Calculated properties

crystal; space group; theory; bulk modulus [GPa]; observed
LaAg8Al4; I4/mmm; r²SCAN; 97; -
NaMn2Ge2; I4/mmm; r²SCAN; 54; -
Ti2InN; P63/mmc; r²SCAN; 151; -
Hf5Sn2; Cmcm; r²SCAN; 112; -
thiogallate-type CdAl2Se4; -; r²SCAN; 39; bulk modulus = 52.1 GPa (at room temperature, by high-pressure x-ray diffraction)
Cu3VO6; Cmc21; r2SCAN+U; 59; -
Ca4Bi6O13; Amm2; r²SCAN; 64; -
Zr3InN; Cmcm; r²SCAN; 134; -
La2PdCu3; Fmmm; r²SCAN; 77; -
Fe11Co5; Pm-3m; r²SCAN; 200; -
Sc3CuSi2; Pnma; r2SCAN+rVV10; 95; -
Ag5Cr2F12; C2/m; r²SCAN; 59; -
TiTeS; P3m1; r2SCAN+rVV10; 33; -
PdIn2; Fm-3m; r²SCAN; 90; -
Ca3MoO6; R-3; r²SCAN; 117; -
Sc3TaCo4; P4/mmm; r²SCAN; 125; -